ordered Sn0.75Si0.25O2 [Pmm2] was studied in rigid-ion Morse (force field), where its volume per atom equals 11.1 Å3/atom.
Within GGA-PBEsol, Mn3AgZn4 [Cmmm] is found to have a computed VBM–CBM gap of 0.00 eV.
Ti2Al3C4 [P63/mmc] was studied in GGA-PBE, where its heat of formation equals -0.44 eV/atom.
Within PET-OMat-S (machine-learned potential), HgCd2Te3 [P3m1] is found to have a volume per atom of 36.6 Å3/atom.
Within GGA-PBE, ZrTi2N3 [Immm] is found to have a cell parameter a of 3.094 angstrom, a unit cell dimension b of 4.392 angstrom, a lattice constant c of 9.292 angstrom, a crystallographic density D_x of 6.022 g/cm3 and a mean nearest-neighbor separation of 2.142 angstrom.
ordered Mg0.5Zn0.5O [P4/mmm] (-1.6% strain applied along the [110] axis) was studied in GGA-PBEsol, where its strain energy equals 1.802 meV/atom and its uniaxial stress (+ tensile, − compressive) equals -3.431 GPa.
Within EAM (force field), CuNiAl3 [P3m1] is found to have a G_Hill of 10.78 GPa, an E_Hill of 31.07 GPa, an elastic modulus C11 of 104.9 GPa, an elastic modulus C12 of 98.49 GPa, an elastic modulus C13 of 64.25 GPa and an elastic modulus C33 of 125.4 GPa.
Within GGA-PBEsol, ordered InGa0.5Al0.5O3 [R3] (-1.5% biaxial strain parallel to (0001)) (remark: doubtful) is found to have a hole effective mass m_h* harmonically averaged over directions of 1.611 m0.
Within SevenNet-l3i5+D3(BJ) (machine-learned potential), Ta2O5 [Pbam] is found to have a heat of formation of -2.72 eV/atom. As measured, Ta2O5 (phase not stated) has a formation enthalpy of -488.8 kcal/mol (298 K, combustion calorimetry).
Within SevenNet-l3i5 (machine-learned potential), delafossite ScAgO2 [R-3m] is found to have an elastic modulus C44 of 9.92 GPa and a Voigt-Reuss-Hill Poisson ratio ν_VRH of 0.379.
Within GGA-PBE, Hf5Nb3N8 [P2/m] (-1% strain applied along the [100] axis) is found to have a cell parameter a of 6.363 angstrom, a unit cell dimension b of 4.489 angstrom, a lattice constant c of 7.088 angstrom, a crystallographic density D_x of 11.76 g/cm3, a mean nearest-neighbor separation of 2.211 angstrom and a smallest first-neighbour distance of nitrogen of 2.181 angstrom.
Within r2SCAN+D3(BJ), In3Ga2AlP6 [C2] (lattice parameters set to In3Ga2AlAs6 values) is found to have a computed lowest direct band-gap energy E_dir of 1.058 eV.
AgCu2Al [P3m1] (under 7.5 GPa pressure) was studied in PW91, where its computed VBM–CBM gap equals 0.00 eV.
Within SevenNet-l3i5 (machine-learned potential), IrPtAgAl [P4mm] is found to have a volume per atom of 15.5 Å3/atom.
V2CSi [R-3m] was studied in GGA-PBEsol (remark: doubtful: the average over energy may be far from the value at the Fermi level itself, and can even change the other way), where its average DOS within approximately ±0.2 eV of the Fermi level equals 0.972 states/eV per atom.
Sr2NbRuO6 [P4/mcc] was studied in SevenNet-0 (machine-learned potential), where its ω_max(Γ) of the simulation cell equals 716.3 1/cm and its energy relative to the I4/m ordering equals 14.44 meV/atom.
otavite (CdCO3) (-2.4% biaxial strain parallel to (10-10)) was studied in GGA-PBE, where its volume per atom equals 11.8 Å3/atom. As measured, unstrained CdCO3 (R-3c) has a volume of 11.39 Å³/atom (diffraction).
Within SevenNet-0 (machine-learned potential), LaAs3O8 [Cm] is found to have a volume per atom of 13.5 Å3/atom.
Within bond-order (force field), zinc-blende CdTe is found to have an elastic Debye temperature θ_D of 168.7 K. In the lab, CdTe (F-43m) shows a Debye temperature of 160.8 K (from elastic constants, limit T to 0 K).
ZrSSe [C2/m] was studied in PET-OMat-S (machine-learned potential) (remark: doubtful: it includes the strain energy of another functional's geometry), where its heat of formation equals -1.43 eV/atom.
Within B3LYP, AlB2P2As [P3m1] is found to have a computed VBM–CBM gap of 1.91 eV.
Within GGA-PBE, KInPI [R3m] is found to have a computed VBM–CBM gap of 0.97 eV.
Within DFT-LDA, NaCl-type InSb is found to have an average DOS within approximately ±0.2 eV of the Fermi level of 0.607 states/eV per atom and a mean Fermi speed of 10.22 10⁵ m/s.
Within PET-OMat-S (machine-learned potential), MgH2 [Pa-3] is found to have a relative energy (rutile phase = 0) of 36.96 meV/atom.
tausonite (SrTiO3) (-1.6% biaxial strain parallel to (001)) was studied in rigid-ion Morse (force field), where its strain energy equals 5.220 meV/atom and its average in-plane stress (σ_xx + σ_yy)/2 (tensile > 0) equals -4.446 GPa.
Ni [Fm-3m] was studied in GGA-PBE, where its average DOS within approximately ±0.2 eV of the Fermi level equals 1.587 states/eV per atom, its mean Fermi speed equals 2.936 10⁵ m/s, its spin polarization around the Fermi energy equals -78.53 % and its maximum local spin moment equals 0.653 μ_B. Experimentally, it has an ordered moment of 0.6 μB (fcc, for Ni, 0 K, neutron diffraction).
VOF [P2_1/c] (+1% strain applied along the [001] axis) was studied in GGA-PBEsol, where its maximum first-shell O–neighbour separation r_max equals 2.043 angstrom and its mean lateral strain ε_lat equals -0.323 %.
ZnGaAlO4 [Imma] was studied in GGA-PBEsol, where its electron effective mass equals 0.29 m0.
ordered In0.75Ga0.25P0.25Sb0.5As0.25 [Pmm2] was studied in GGA-PBEsol (remark: without LO-TO splitting), where its ω_max(Γ) equals 298 1/cm.
Within GGA-PBEsol, B32 LiCd (remark: without LO-TO splitting) is found to have an ω_max(Γ) of 335 1/cm.
ordered Sn0.5Ge2.5N4 [F-43m] (+0.8% strain applied along the [001] axis) was studied in GGA-PBE, where its volume per atom equals 10.9 Å3/atom.
Within PBE+D3(BJ), InGa3Se4 [P3m1] is found to have a G_Hill of 17.54 GPa, an E_Hill of 44.06 GPa, an elastic modulus C11 of 83.26 GPa, an elastic modulus C12 of 23.54 GPa and an elastic modulus C13 of 10.68 GPa.